DFT results

Crystal & Space group & System & Functional & Remark & Result & experimental value \\
\hline
TiTaWCu intermetallic & F$\bar{4}$3m & - & PBEsol & - & incompressibility 200 GPa & - \\
W2CuNi & P4/mmm & - & TM & - & formation energy from the elements 0.3 eV/atom & - \\
B2Al4P5As & P3m1 & - & PET-OMAD-S (machine-learned potential) & - & formation energy from the elements -0.2 eV/atom & - \\
Ni$_{6}$GeSi$_{2}$ & P$\bar{6}$ & - & rSCAN & doubtful: it relaxed to a cell whose proportions differ from the given one's by over 8% & atomic volume 11 Å³ per atom & - \\
La6Zn4AlIn & I4/mmm & - & PBEsol & - & formation energy from the elements -0.3 eV/atom & - \\
rhombohedral KNbO$_{3}$ & R3m & - & PET-OMAD-S+D3(BJ) (machine-learned potential) & without LO-TO splitting & highest Γ-point phonon frequency 550 cm⁻¹ & highest zone-centre phonon = 600 cm⁻¹ (A1(TO) frequency) \\
LaPt$_{3}$Al$_{2}$ intermetallic & P6/mmm & - & optB88-vdW & - & density of states N(E) averaged over approximately E$_{F}$ ± 0.2 eV 0.358 states/eV per atom & - \\
Ta$_{2}$NbNi intermetallic & P4/mmm & - & PBEsol & - & elastic tensor component C$_{13}$ 148.3 GPa; elastic tensor component C$_{33}$ 302.9 GPa; elastic tensor component C$_{44}$ 56.75 GPa; Poisson's ratio (Hill) 0.380; longitudinal acoustic velocity (polycrystalline average) 4.548 km s⁻¹; shear sound speed (polycrystalline) 2.005 km s⁻¹ & - \\
LiYTe2 & P3m1 & - & PBEsol & - & orientationally averaged effective hole mass (harmonic average) 0.331 m_0; Voigt–Reuss–Hill shear modulus 7.35 GPa; Hill-averaged Young's modulus 20.42 GPa; elastic tensor component C$_{11}$ 61.19 GPa; elastic tensor component C$_{12}$ 19.83 GPa & - \\
ZrTiAg intermetallic & P4/mmm & - & optB86b-vdW & - & calculated band gap 0.0 eV & - \\
Ba$_{2}$Mg$_{2}$O$_{2}$SeTe & P3m1 & - & HSE06 & - & calculated band gap 3.0 eV & - \\
BaScLiSSe$_{2}$ & Cmcm & biaxially strained by +1% in the (100) plane & evGW0@r²SCAN & - & calculated smallest valence-to-conduction band gap at the same k-point 3.181 eV & - \\
ScAgPtZn intermetallic & F$\bar{4}$3m & - & r2SCAN & - & density of states N(E) averaged over approximately E$_{F}$ ± 0.2 eV 0.473 states/eV per atom; mean Fermi velocity ⟨v$_{F}$⟩ 6.830 10⁵ m/s; Drude ħω_p (rms average over x, y and z) 6.083 eV; (ρλ)_avg over directions 9.597 10⁻¹⁶ Ω m² & - \\
RbLi2Bi & Fm-3m & - & LDA & - & electron effective mass 0.07 m_0 & - \\
lanthanum yttrium oxide (La$_{3}$YO$_{6}$) & Cm & - & HSE06 & - & excess enthalpy over a mechanical mixture of P$\bar{3}$m1 La$_{2}$O$_{3}$ and P$\bar{3}$m1 Y$_{2}$O$_{3}$ 20.06 meV per atom & - \\
Al2O3 & R3m & +3% biaxial strain in the (0001) plane & HSE06+BSE & - & n(589 nm) with excitonic effects 1.867 & unstrained Al2O3 (phase not stated): refractive index = 1.768 (single crystal, at 589.3 nm, 300 K) \\